Simulation summary

CsBe2(BO3)F2 (R32, rhombohedral) / r2SCAN+rVV10 / ΔEf: -3.08 eV/atom
RhTeI (R3m, rhombohedral) / r2SCAN+rVV10 / ΔEf: -0.40 eV/atom
WMoCl6 (C2, monoclinic) / r2SCAN+U+rVV10 / ΔEf: -1.20 eV/atom
Cs2TlPCl6 (Fm-3m, cubic) / DFT-r2SCAN / ΔEf: -1.43 eV/atom
LuAgOTe (P4bm, tetragonal) / r2SCAN+D4 / ΔEf: -1.98 eV/atom
alpha-MgSO4 / DFT-HSE06 / ΔEf: -2.01 eV/atom; vs lab value: formation enthalpy = -1284.9 kJ/mol (298 K)
Al3CrO6 (Cmc2_1, orthorhombic) / r2SCAN+U / ΔEf: -3.09 eV/atom
EuFeC2 (Amm2, orthorhombic) / DFT-r2SCAN / ΔEf: -0.12 eV/atom
YPt2Al2 (P4/nmm, tetragonal) / DFT-r2SCAN / ΔEf: -1.21 eV/atom
Cs4Sn5 (I4, tetragonal) / r2SCAN+rVV10 / ΔEf: -0.25 eV/atom
Mg2TiO4 (P4_122, tetragonal) / DFT-HSE06 / ΔEf: -3.02 eV/atom; vs lab value: Mg2TiO4 (alloy, Fd-3m): formation enthalpy = -2163 kJ/mol, or -3.203 eV/atom (298 K, quoted from thermochemical tables)
CsCa2Br5 (I4/mcm, tetragonal) / DFT-r2SCAN / ΔEf: -2.23 eV/atom
LuI3 (R-3, rhombohedral) / r2SCAN+D4 / ΔEf: -1.56 eV/atom; vs lab value: formation enthalpy = -556 kJ/mol (298 K)
LiMgF3 (C2/m, monoclinic) / PBE0 / ΔEf: -3.42 eV/atom
Sc2Ni6B (P4/mmm, tetragonal) / DFT-r2SCAN / ΔEf: -0.46 eV/atom
BaCo3O6 (R-3, rhombohedral) / r2SCAN+U / ΔEf: -1.60 eV/atom